Task: estimate the PBEsol result for tetragonal sodium lithium fluoride Na2Li3F5 [I4/mmm, no. 139] (remark: without LO-TO splitting).
Answer: highest Γ-point phonon frequency 603 cm^-1

Q: What does Stillinger-Weber (force field) give for orthorhombic HgZnSTe [Pmm2, no. 25] (remark: without LO-TO splitting)?
A: The highest Γ-point phonon frequency is 419 cm^-1.

Q: What does SevenNet-l3i5 (machine-learned potential) give for PbCaZr2O6 [P4/mmm] (remark: without LO-TO splitting)?
A: The highest Γ-point phonon frequency is 803 cm^-1.

Q: What does PBE give for a two-dimensional crystal of molybdenum(IV) selenide (MoSe2) (uniaxial strain of +1% parallel to the shortest primitive vector, no Poisson relaxation) (remark: without LO-TO splitting)?
A: The highest Γ-point phonon frequency is 343 cm^-1.

Q: What does MACE-MPA-0 (machine-learned potential) give for tetragonal manganese zinc gallium carbide Mn6ZnGaC2 [P4/mmm, no. 123] (remark: without LO-TO splitting)?
A: The highest Γ-point phonon frequency is 607 cm^-1.

Q: What does SevenNet-l3i5 (machine-learned potential) give for hexagonal lead strontium hafnium oxide PbSrHf2O6 [P-6m2, no. 187] (remark: without LO-TO splitting)?
A: The highest Γ-point phonon frequency is 679 cm^-1.

Q: What does Stillinger-Weber (force field) give for monoclinic Cd4SSe2Te [Cm, no. 8] (remark: without LO-TO splitting)?
A: The highest Γ-point phonon frequency is 356 cm^-1.

Q: What does PET-OMat-S (machine-learned potential) give for cadmium thiochromite thiospinel (remark: without LO-TO splitting)?
A: The highest Γ-point phonon frequency is 371 cm^-1.
When it is measured, the highest zone-centre phonon is 396 cm⁻¹ (cubic spinel, single crystal, Raman scattering).

Task: estimate the MACE-MPA-0 (machine-learned potential) result for Li2PbSi [P63/mmc] (remark: without LO-TO splitting).
Answer: highest Γ-point phonon frequency 331 cm^-1

Task: estimate the MACE-MPA-0 (machine-learned potential) result for orthorhombic SiGe [Pmna, no. 53] (remark: without LO-TO splitting).
Answer: highest Γ-point phonon frequency 419 cm^-1
Experiment gives Si0.5Ge0.5 (diamond-type random alloy, Fd-3m) a highest zone-centre phonon of 490 cm⁻¹ (film, 300 K, Raman scattering).

Task: estimate the MACE-MPA-0 (machine-learned potential) result for Cs2AgBiCl6 [Fm-3m] (on the lattice of Cs2AgInCl6) (remark: without LO-TO splitting).
Answer: highest Γ-point phonon frequency 287 cm^-1
Measurements on unstrained Cs2AgBiCl6 (Fm-3m) find a highest zone-centre phonon of 282 cm⁻¹ (powder, Raman).

Q: What does PBEsol give for CdZnS2 [P3m1] (on the lattice of CdZnSe2) (remark: without LO-TO splitting)?
A: The highest Γ-point phonon frequency is 263 cm^-1.